compound, symmetry, case, observed, theory, result
Tl2PbF6, Fm-3m, -, -, r²SCAN+rVV10, B0 25 GPa
CoPO3F, Cmc21, -, -, r²SCAN+U+rVV10, magnetic moment per atom 0.00 μB/atom
ScMgRuCu, #216, -, -, r2SCAN meta-GGA, magnetic moment per atom 0.00 μB/atom
Nd₂(O₂)₃, #175, -, -, r2SCAN meta-GGA, crystal density 4.98 g/cm^3; energy relative to competing phases 331 meV/atom
BaPtTe, #198, -, -, r²SCAN+rVV10, shear modulus G 11 GPa; Young's modulus 31 GPa
WSe₂, #194, -, formation enthalpy -190 kJ/mol (at 298 K), GGA-PBE, formation enthalpy -0.56 eV atom⁻¹
ScZr₇Co₁₆In₈, #160, -, -, r2SCAN meta-GGA, crystal density 8.40 g/cm^3; energy relative to competing phases 105 meV/atom; cohesive energy Ec 4.53 eV atom⁻¹; total DOS at the Fermi energy 0.36 per eV per atom
rhombohedral GeTe, -, -, "density 6.19 g/cm³ (rhombohedral), cohesive energy 589 kJ/mol (heats of formation)", r²SCAN+rVV10, crystal density 6.12 g/cm^3; cohesive energy Ec 3.33 eV atom⁻¹
Fe2CrS4, Imma, -, -, r2SCAN meta-GGA, magnetic moment per atom 0.36 μB/atom
Hf₂WCoB₄, #71, -, -, GGA-PBE, V/N 11.8 Å³ per atom
Li₃Sr₄As₃F₂, #160, -, -, r2SCAN meta-GGA, calculated lowest direct bandgap 1.49 eV
YCu₃P₂, #164, -, -, r2SCAN meta-GGA, calculated bandgap 0.00 eV
PrScGe, #139, -, -, GGA-PBE, V/N 25.4 Å³ per atom
Mn₃Si, #221, -, Mn3Si (β): density 6.6 g/cm³ (high-temperature form), r2SCAN meta-GGA, crystal density 6.51 g/cm^3; cohesive energy Ec 3.82 eV atom⁻¹; total DOS at the Fermi energy 0.45 per eV per atom
HfTe₃, #11, -, -, rev-vdW-DF2, calculated bandgap 0.00 eV
U₂Fe₂Sn, #127, NSP calculation, -, r2SCAN meta-GGA, calculated bandgap 0.00 eV
LaBiFeAuO₆, #7, -, -, r²SCAN+U, crystal density 8.43 g/cm^3
ScTiGe, #129, -, -, r2SCAN meta-GGA, formation enthalpy -0.80 eV atom⁻¹
LaScOSe₂, #62, -, -, r²SCAN+rVV10, V/N 20.9 Å³ per atom
YNi₂, #191, -, -, GGA-PBE, crystal density 6.57 g/cm^3; cohesive energy Ec 4.96 eV atom⁻¹; total DOS at the Fermi energy 0.90 per eV per atom
HgGa₂Se₄, #121, -, -, "an optimally tuned hybrid (PBE-based, with a spin-orbit correction)", calculated optimally tuned hybrid-functional separation between the lowest direct gap and the fundamental gap 0.00 eV
Al3SeS2Cl3, Pmn21, -, -, r²SCAN+rVV10, formation enthalpy -1.47 eV atom⁻¹
SrBr2·H2O, Pnma, -, -, r²SCAN+rVV10, calculated lowest direct bandgap 5.06 eV
LiMnCrO₄, #74, -, -, GGA-PBE, magnetic moment per atom 0.00 μB/atom